{"compound": "Ta8Co", "space_group": "I4/mmm", "method": "EAM (force field)", "V/N [Å³/atom]": 17.3}
{"compound": "L12 PdCu3", "system": "ε_[110] = -1.5%, uniaxial", "method": "OFR2", "V/N [Å³/atom]": 12.2, "experiment": "unstrained PdCu3 (Pm-3m): volume = 12.56 Å³/atom (diffraction)"}
{"compound": "Hf4InGaN2", "space_group": "P-6m2", "method": "PET-OMat-S (machine-learned potential)", "V/N [Å³/atom]": 16.3}
{"compound": "InTeS", "space_group": "P21/c", "method": "PET-OMAD-S (machine-learned potential)", "remark": "doubtful: it relaxed to a cell whose proportions differ from the given one's by over 8%", "V/N [Å³/atom]": 26.6}
{"compound": "AgAuCu2In8", "space_group": "I4/mmm", "method": "DFT (r2SCAN)", "V/N [Å³/atom]": 22.3}
{"compound": "PtPdTe3Se", "space_group": "P3m1", "method": "PET-OMAD-S (machine-learned potential)", "V/N [Å³/atom]": 22.8}
{"compound": "TiNbZn4", "space_group": "F-43m", "system": "(001) biaxial strain, ε = -3%", "method": "PET-MAD-S 1.6 (machine-learned potential)", "V/N [Å³/atom]": 14.1}
{"compound": "SrNiCuAu", "space_group": "Pm", "method": "DFT (r2SCAN)", "V/N [Å³/atom]": 20.9}
{"compound": "Fe5Al6", "space_group": "Immm", "method": "EAM (force field)", "V/N [Å³/atom]": 14.7}
{"compound": "Ca3Ag2AsP3", "space_group": "Cm", "method": "DFT (LDA)", "V/N [Å³/atom]": 20.3}
{"compound": "AsFCl2", "space_group": "Cm", "method": "rev-vdW-DF2", "V/N [Å³/atom]": 25.5}
{"compound": "Nb7Pb", "space_group": "I4/mmm", "method": "MACE-MPA-0 (machine-learned potential)", "V/N [Å³/atom]": 18.8}
{"compound": "TiV5", "space_group": "Cmmm", "method": "MACE-MPA-0 (machine-learned potential)", "V/N [Å³/atom]": 13.9}
{"compound": "MgZn4Se2Te3", "space_group": "R3m", "method": "MACE-MPA-0 (machine-learned potential)", "V/N [Å³/atom]": 28.3}
{"compound": "Lu3ScSb4", "space_group": "Pm-3m", "system": "ε_[111] = -1.5%, uniaxial", "method": "DFT (PBEsol)", "V/N [Å³/atom]": 26.3}
{"compound": "Cu3Se2", "space_group": "Cmcm", "method": "DFT (PBEsol)", "V/N [Å³/atom]": 15.4, "experiment": "Cu3Se2 (P-421m): volume = 17.56 Å³/atom (diffraction)"}
{"compound": "Mg4CdHgSn2Se8", "space_group": "Pm", "method": "DFT (PBEsol)", "V/N [Å³/atom]": 27.6}
{"compound": "TaW3S5Se3", "space_group": "Cm", "system": "(100) biaxial strain, ε = +1%", "method": "r2SCAN+D3(BJ)", "V/N [Å³/atom]": 19.6}
{"compound": "KGaGeO4", "space_group": "I-4", "system": "ε_[110] = -1%, uniaxial", "method": "DFT (r2SCAN)", "V/N [Å³/atom]": 16.4}
{"compound": "ZrSe", "space_group": "P63/mmc", "method": "DFT (r2SCAN)", "V/N [Å³/atom]": 20.0}
{"compound": "ordered Ta0.5Nb0.5Pd2", "space_group": "Cmmm", "system": "(001) biaxial strain, ε = +1%", "method": "hybrid DFT (HSE06)", "V/N [Å³/atom]": 15.9}
{"compound": "NbP2", "space_group": "C2/m", "system": "(001) biaxial strain, ε = +1%", "method": "HSE03", "remark": "doubtful: the cell isn't fully relaxed", "V/N [Å³/atom]": 16.0}
{"compound": "BaAuSn", "space_group": "Pnma", "method": "DFT (PBEsol)", "V/N [Å³/atom]": 27.5}
{"compound": "Ni7Pd9", "space_group": "I4/mmm", "method": "DFT (r2SCAN)", "V/N [Å³/atom]": 13.2}